compound	symmetry	system	experiment	functional	remark	atomic volume [Å^3/atom]
CaGeTe$_2$	P4/mmm	-	-	PBEsol	-	28.6
Pt$_4$Ni$_3$Sn	I4/mmm	ferromagnetically ordered	-	r2SCAN	doubtful	14.2
BaIrPbO$_6$	P312	-	-	r2SCAN	-	16.6
NaCl-type tin(II) selenide	-	(111) plane strained biaxially by +1.5%	unstrained SnSe (Fm-3m): volume = 27.27 Å³/atom (diffraction)	rMS-RPBEl	-	27.8
YTaO$_4$ (yttrium orthotantalate)	I4$_1$/a	external pressure of 20 GPa	YTaO4 (P2/c) at ambient pressure: volume = 12.22 Å³/atom (diffraction)	PBEsol	-	10.8
CaTi2O4-type ferrosoferric oxide	-	-	Fe3O4 (Fd-3m): volume = 10.57 Å³/atom (diffraction)	PET-OMat-S (machine-learned potential)	not the ground state	10.3
InGa$_2$TeSe$_2$	P3m1	external pressure of 1 GPa	-	MACE-MPA-0+D3(BJ) (machine-learned potential)	-	27.1
MnP-type PdSi	Pnma	at 1.5 GPa	PdSi (Pnma) at ambient pressure: volume = 14.51 Å³/atom (diffraction)	r2SCAN	-	14.7